Relaxed structures from a DFT study of interstitial C in Sb2Se3 (Pnma)

They can include metastable forms and reference structures, such as a clean host or a free molecule. Learned potentials proposed many of the starting structures, and made any amorphous part.

A periodic cell (CSb24Se36, charge -2), relaxed in DD-RSH-CAM with forces of up to 0.18 eV/Å left:
61
Lattice="0 0 -11.609 0 -11.9659 0 -12.0115 0 0" pbc="T T T"
Sb -4.49 -9.217 -11.247
Sb -4.476 -0.719 -11.218
Se -10.531 -8.997 -10.943
Se -10.532 -5.023 -10.941
Sb -4.181 -4.961 -10.926
Se -10.542 -1.06 -10.944
Se -6.605 -4.979 -10.029
Se -6.679 -8.873 -9.88
Se -6.673 -1.071 -9.871
Sb -11.689 -11.006 -9.619
Sb -11.711 -7.006 -9.594
Sb -11.741 -3.046 -9.603
Se -3.49 -10.949 -9.29
Se -3.424 -6.936 -9.27
Se -3.434 -2.998 -9.256
Se -9.535 -7.01 -8.063
Se -9.569 -2.999 -8.074
Se -9.543 -10.994 -8.046
Sb -5.618 -10.936 -7.698
Sb -5.541 -6.927 -7.734
Sb -5.568 -2.988 -7.745
Se -0.627 -8.984 -7.279
Se -0.607 -4.978 -7.292
Se -0.641 -0.992 -7.282
Se -4.434 -8.95 -6.359
Se -4.46 -0.964 -6.361
Sb -10.256 -9 -6.252
Sb -10.205 -5.008 -6.24
Se -4.507 -4.953 -6.217
Sb -10.274 -1.051 -6.244
Sb -1.704 -10.956 -5.365
Sb -1.694 -6.937 -5.365
Sb -1.709 -3.016 -5.383
Se -7.555 -10.998 -5.166
Se -7.704 -6.93 -5.223
Se -7.735 -3.097 -5.214
Se -11.351 -10.974 -4.315
Se -11.334 -6.973 -4.333
Se -11.342 -3.013 -4.341
Sb -6.528 -5.007 -3.921
Sb -6.393 -8.981 -3.796
Sb -6.383 -1.032 -3.778
Se -2.436 -8.922 -3.581
Se -2.447 -4.975 -3.56
Se -2.445 -1.03 -3.598
Se -4.969 -10.99 -2.417
Se -8.593 -4.99 -2.151
Se -8.414 -9.118 -2.068
Se -8.405 -0.854 -2.057
Sb -0.334 -8.919 -1.973
Sb -0.327 -4.953 -1.951
Sb -0.349 -0.98 -1.972
Se -5.404 -7.045 -1.476
Se -5.398 -2.918 -1.47
Se -1.55 -2.966 -0.654
C -5.545 -10.962 -0.597
Se -1.534 -10.931 -0.649
Se -1.536 -6.933 -0.645
Sb -7.737 -6.993 -0.426
Sb -7.726 -3.003 -0.42
Sb -7.658 -10.973 -0.096
